Sr2Cu2BiSb in C2/m by HSEsol → volume 26 Å³/atom
ScPdP in P-62m by r²SCAN → volume 16 Å³/atom
Ba₃Sr₃Mg₂ in Immm by PET-OMAD-S (machine-learned potential) → volume 46 Å³/atom
Sc₃Ti₃FeBi₂ in P-62m by DFT-LDA (remark: doubtful) → volume 19 Å³/atom
Na3MoO3F3 in R3 by GGA-PBEsol → volume 13 Å³/atom; vs experimental value: volume = 13.31 Å³/atom (diffraction)
Pd₄As in P-42₁c by PET-OMat-S (machine-learned potential) → volume 16 Å³/atom
tin dioxide in Pnma by GGA-PBEsol → volume 12 Å³/atom; vs experimental value: SnO2 (P42/mnm): volume = 11.91 Å³/atom (diffraction)
orthorhombic chromium monoboride by GGA-PBEsol → volume 8 Å³/atom; vs experimental value: volume = 8.55 Å³/atom (diffraction)
MgZn₂N₂ in P-3m1 by PET-OMat-S (machine-learned potential) → volume 11 Å³/atom
MgPbSe₂ in R3m by HSE → volume 25 Å³/atom
RuPtNi₂Al₄ in P4mm by GGA-PBEsol → volume 13 Å³/atom
ScHfZr₂Ti₄ in Amm2 by MACE-MPA-0 (machine-learned potential) → volume 20 Å³/atom
La₂Au₂Ga in P4/mbm by PET-MAD-S 1.6 (machine-learned potential) → volume 26 Å³/atom
Ra2PdO3 in Immm by PET-MAD-S 1.6 (machine-learned potential) → volume 19 Å³/atom
NbPd₂Al₃ in P4/mmm by GGA-PBEsol → volume 15 Å³/atom
BaLa₂Zn₃ in P4/mmm by GGA-PBEsol → volume 27 Å³/atom
MoPt₂ in Cmmm by GGA-PBEsol → volume 15 Å³/atom; vs experimental value: MoPt2 (Immm): volume = 14.77 Å³/atom (diffraction)
Cu₂Al₂Se₂TeS in P1 by MS0 → volume 22 Å³/atom
Bi₂S₂Se in Immm by SevenNet-0 (machine-learned potential) → volume 31 Å³/atom
Ti₂PdCu₂Zn₂ in R-3m by r²SCAN → volume 14 Å³/atom
Hg6Cd2SeS3Te4 in Pm by Stillinger-Weber (force field) → volume 29 Å³/atom
MgZnBiSbN₄ in Pc by HSE → volume 15 Å³/atom
A15 V₃Sn in Pm-3n by HISS → volume 15 Å³/atom; vs experimental value: volume = 15.23 Å³/atom (diffraction)
Nb₂Ru₃Al in P4/mmm by r²SCAN → volume 15 Å³/atom